{"compound": "RuCo₂NiSi₈", "space_group": "P4/mmm", "method": "LDA", "remark": "doubtful: it includes the strain energy of another functional's geometry", "formation energy [eV per atom]": -0.50}
{"compound": "ZrRh₂Pd", "space_group": "P4/mmm", "method": "PBEsol", "resistivity at 300 K [μΩ cm]": 13.3}
{"compound": "Sr₂Ag₂AsPO₈", "space_group": "Amm2", "method": "r²SCAN+D4", "hole mass (harmonic mean over directions) [m_e]": 1.735, "highest zone-centre vibration of the computed cell [cm⁻¹]": 1024, "energy of mixing from SrAgAsO4 and SrAgPO4 in the Cmcm structure [meV/atom]": 3.457}
{"compound": "TiNb₂", "space_group": "P6₃/mmc", "method": "PBEsol", "volume [Å³ per atom]": 17.3}
{"compound": "TiVBr₆", "space_group": "P3̄1m", "method": "PET-OMat-S+D3(BJ) (machine-learned potential)", "volume [Å³ per atom]": 27.3}
{"compound": "CaCo₃SnGe", "space_group": "P6̄m2", "method": "r²SCAN", "volume [Å³ per atom]": 16.0}
{"compound": "InRuIrSn", "space_group": "Imm2", "method": "HISS", "density of states within about 0.4 eV of the Fermi level [states/eV per atom]": 0.300}
{"compound": "W6RhNi", "space_group": "Pm-3", "method": "PBEsol", "volume [Å³ per atom]": 14.9}
{"compound": "hexagonal ZnTe", "space_group": "P6₃mc", "system": "(101̄0) in-plane biaxial strain of +2.4%, no out-of-plane cell relaxation", "method": "HSE06", "computed band gap [eV]": 1.94, "lab value": "ZnTe (P63mc): band gap 2.3 eV (nanostructure, micro-photoluminescence of single nanowires at room temperature)"}
{"compound": "ZrGe", "space_group": "P6₃/mmc", "method": "r²SCAN", "resistivity times mean free path, ρλ (in the basal plane) [10⁻¹⁶ Ω m²]": 29.98, "resistivity times mean free path, ρλ (along c) [10⁻¹⁶ Ω m²]": 22.11, "energy relative to the Fm-3m structure [meV/atom]": 177.4}
{"compound": "GaAl3P3Sb", "space_group": "Cm", "system": "-3% uniaxial strain along [010], other dimensions held", "method": "PBEsol", "remark": "doubtful: the gap is so narrow that the bands may be crossed or inverted", "computed smallest direct gap [eV]": 0.104}
{"compound": "ordered TiS₀.₂₅Te₁.₇₅", "space_group": "P3m1", "method": "r²SCAN+rVV10", "elastic constant C44 [GPa]": 8.52, "Poisson's ratio (Hill average)": 0.277}
{"compound": "Li₄SrAs₂", "space_group": "R3̄m", "method": "PBEsol", "volume [Å³ per atom]": 18.8}
{"compound": "Sr₃P₂", "space_group": "P3̄m1", "method": "PBEsol", "lattice constant a [Å]": 5.084, "lattice constant c [Å]": 6.577, "density [g/cm³]": 3.663, "mean distance to the nearest neighbour [Å]": 3.056, "lab value": "Sr3P2 (phase not stated): density 2.68 g/cm³"}
{"compound": "ordered Sn₀.₁Ge₀.₃Si₀.₆", "space_group": "R3m", "system": "+1.2% biaxial strain parallel to (0001)", "method": "MACE-MPA-0 (machine-learned potential)", "remark": "without LO-TO splitting", "highest zone-center phonon frequency [cm⁻¹]": 400}
{"compound": "BaHfAu₂Ga₂", "space_group": "P6̄m2", "method": "PBEsol", "volume [Å³ per atom]": 22.2}